{"formula": "Co4Pt5Cu", "sg": "P4/mmm", "case": "+3% biaxial strain in the (001) plane", "xc": "HSE06", "calculated band gap [eV]": 0.00}
{"formula": "A15 Nb3Ge", "case": "-1.5% biaxial strain in the (111) plane, other dimensions held", "experimental value": "unstrained Nb3Ge (Pm-3n): band gap = 0 eV (a metal, no gap)", "xc": "WC", "calculated band gap [eV]": 0.00}
{"formula": "CaAt2", "sg": "P-3m1", "xc": "CAM-B3LYP", "calculated band gap [eV]": 6.57}
{"formula": "AgAl3P2Se2", "sg": "P-4m2", "case": "on the lattice of AgAl3As2Se2", "xc": "HLE17", "calculated band gap [eV]": 2.15}
{"formula": "C4H8N10O8", "sg": "P-1", "case": "at 3 GPa", "xc": "HSE06+D3(BJ)", "calculated band gap [eV]": 3.63}
{"formula": "Fe3Co6Ni2Pd4", "sg": "Cm", "case": "Cm order with 33% unlike pairs", "xc": "HSE06", "calculated band gap [eV]": 0.00}
{"formula": "SrPb4Se4S", "sg": "Immm", "case": "-3% biaxial strain in the (100) plane, other dimensions held", "xc": "AK13", "calculated band gap [eV]": 1.60}
{"formula": "Nb6ON5", "sg": "I4/mmm", "xc": "HSE06", "calculated band gap [eV]": 0.00}
{"formula": "TiRuAs", "sg": "P-62m", "case": "on the lattice of TiFeAs", "xc": "PBEsol+SOC", "calculated band gap [eV]": 0.00}
{"formula": "Pt2SSe3", "case": "sheet, on the lattice of Ge2SSe3", "xc": "PBEsol", "calculated band gap [eV]": 1.08}
{"formula": "Ca3In2O5Se", "sg": "P4/mmm", "xc": "HSE06", "calculated band gap [eV]": 1.99}
{"formula": "C2H4N2Se2", "sg": "P21/c", "xc": "GW (G0W0@HSE06)", "calculated band gap [eV]": 3.89}
{"formula": "CePt2Al3", "sg": "P6/mmm", "case": "on the lattice of CeNi2Al3", "xc": "HSE06", "calculated band gap [eV]": 0.00}
{"formula": "Bi2CuAgO4", "sg": "P-6m2", "xc": "GW (G0W0@PBE)", "calculated band gap [eV]": 0.90}
{"formula": "Ba2AlO3Br", "sg": "P4/nmm", "xc": "HSE06", "calculated band gap [eV]": 4.56}
{"formula": "Pt2Ni2AgRu3", "sg": "I4mm", "xc": "SG4", "calculated band gap [eV]": 0.00}
{"formula": "N", "sg": "P63/mmc", "experimental value": "N2 (Pa-3): optical gap = 8.5 eV (film, 6 K, VUV absorption)", "xc": "evGW@r2SCAN", "calculated band gap [eV]": 15.15}
{"formula": "LaScNb2Si2", "sg": "Ima2", "case": "on the lattice of LuScNb2Si2", "xc": "HSE06", "calculated band gap [eV]": 0.00}
{"formula": "MgZn5O6", "sg": "C222", "xc": "revTPSS", "calculated band gap [eV]": 1.02}
{"formula": "CoCu5Al4", "sg": "P3m1", "xc": "PBEsol", "calculated band gap [eV]": 0.00}
{"formula": "La3LuBiSb3", "sg": "Amm2", "case": "-0.75% biaxial strain in the (001) plane", "xc": "HSE06", "calculated band gap [eV]": 0.00}
{"formula": "Ga3PAsSb", "sg": "P3m1", "case": "P3m1 order with 33% unlike pairs", "xc": "HSE06", "calculated band gap [eV]": 0.46}
{"formula": "Ag3Cl5", "sg": "C2/m", "xc": "PBEsol", "calculated band gap [eV]": 0.00}
{"formula": "Sr2PbB3P3O15", "sg": "C2", "case": "+1% uniaxial strain along [100]", "xc": "vdW-DF", "calculated band gap [eV]": 5.04}